DFT results

formula & space group & system & method & computed minimum direct energy gap [eV] & measured \\
\hline
KLaZr$_2$O$_6$ & I$\bar{4}$2m & +1.6% biaxial strain in the (001) plane, other dimensions held & revTPSS & 3.576 & - \\
K$_2$Ge$_2$Se$_5$ & P2$_1$/m & - & PBE+rVV10L & 1.776 & - \\
HfSnO$_4$ & Pnc2 & - & GW (G0W0 from PBE) & 4.649 & - \\
CdHgSSe & P3m1 & -0.8% uniaxial strain along [0001] & HSE06 & 0.512 & - \\
rutile SnO2 & P42/mnm & - & PBE & 0.205 & band gap = 3.6 eV (rutile, single crystal) \\
CaZnO$_2$ & Cmmm & - & LDA & 1.860 & - \\
2H-AlP & - & - & B3PW91 & 3.739 & AlP (zincblende, F-43m): smallest direct gap = 3.62 eV (300 K, excitonic gap, photoluminescence) \\
CuCo$_4$AlSe$_8$ & F$\bar{4}$3m & - & HSE06 & 1.701 & - \\
Sr$_3$HfTiO$_7$ & I4mm & -1.2% biaxial strain in the (001) plane & LDA+U & 2.442 & - \\
LuTaO$_4$ & Pc & - & PBE0@PBE & 6.323 & - \\
LiSbS$_3$ & R3c & - & HSE06@PBE & 1.107 & - \\
Pb2SnO4 & P42/mbc & -2.4% biaxial strain in the (100) plane & PBEsol0 & 3.932 & - \\
orthorhombic NaTaO$_3$ & Pnma & +1% uniaxial strain along [001] & HSE06@PBE & 4.356 & unstrained NaTaO3 (orthorhombic perovskite, Pnma): band gap = 4.0 eV \\
PtO$_2$ & P6$_3$mc & -3% uniaxial strain along [1-100] & GW (G0W0 from PBEsol) & 3.052 & - \\
Si$_2$N$_2$O & Cmc2$_1$ & -0.5% uniaxial strain along [001] & PBE+D3(BJ) & 5.083 & - \\
ordered Cd$_{0.2}$Zn$_{0.8}$S & R3m & - & PBE0 & 3.294 & Cd0.2Zn0.8S (alloy, F-43m): band gap = 3.25 eV (film, 190 nm, optical absorption) \\
WO$_3$ & Pm$\bar{3}$m & -1.5% uniaxial strain along [111] & GW (G0W0 from PBE) & 1.974 & unstrained WO3 (P21/c): smallest direct gap = 3.5 eV (direct optical gap, photoelectrochemical) \\
Ge$_2$NF & Aem2 & at 3 GPa & PBE0@PBE & 2.041 & - \\
ordered ZnS$_{0.5}$Se$_{0.5}$ & P$\bar{4}$m2 & - & TPSS & 1.667 & - \\
SnPtS$_4$ & P2/m & -1% biaxial strain in the (001) plane & HSE06@PBE & 1.633 & - \\
HfZrSi$_2$O$_8$ & I$\bar{4}$ & - & revTPSS & 4.588 & - \\
B$_5$N$_3$As$_2$ & Imm2 & - & GFN1-xTB (tight binding) & 1.363 & - \\
A-type La$_2$O$_3$ & - & +0.75% biaxial strain in the (0001) plane & PBE+D3(BJ) & 3.954 & La2O3 (C-form, Ia-3): optical gap = 5.6 eV (film, onset of strong absorption, UV absorption edge) \\
BiSb$_3$S$_6$ & - & sheet, +1% uniaxial strain in its plane, at right angles to a shortest lattice vector & GLLB-SC & 2.960 & - \\